Simulation summary

D022 TaPd3 [I4/mmm] by AM05 → unit-cell edge length a 3.870 Å, cell length c 7.940 Å [expt.: a = 3.88, c = 7.978 Å (diffraction)]
V2Ba3O8 [R-3m, #166] by revTPSS → unit-cell edge length a 5.778 Å, cell length c 21.359 Å [expt.: a = 5.791, c = 21.321 Å (diffraction)]